## Pt$_{8}$Co [I4/mmm, tetragonal]
PBEsol results
formation energy per atom: -0.03 eV per atom

## NbRuAl2 [P4/mmm]
HSE06 results
formation energy per atom: -0.65 eV per atom

## LaPd4Ga [Cmmm]
LDA results
remark: doubtful: it includes the strain energy of another functional's geometry
formation energy per atom: -0.79 eV per atom

## PdLaP [P6$_{3}$/mmc, hexagonal]
PBEsol results
formation energy per atom: -1.34 eV per atom

## SnK$_{2}$I$_{6}$ [P2$_{1}$/c, monoclinic]
PBEsol+D3(BJ) results
remark: doubtful: it includes the strain energy of another functional's geometry
formation energy per atom: -1.25 eV per atom

## CuAu-ordered InCuS$_{2}$
WC results
formation energy per atom: -0.52 eV per atom
experimental value: InCuS2 (I-42d): formation enthalpy = -222 kJ/mol (give or take 0.034, from 902 to 1,110 K, by Knudsen-cell mass spectrometry)

## Ba2SrSnTe4 [Amm2]
PBEsol results
formation energy per atom: -1.35 eV per atom

## Ge$_{3}$SeTe$_{2}$ [P3m1, trigonal]
HSE06 results
remark: doubtful: it includes the strain energy of another functional's geometry
formation energy per atom: -0.09 eV per atom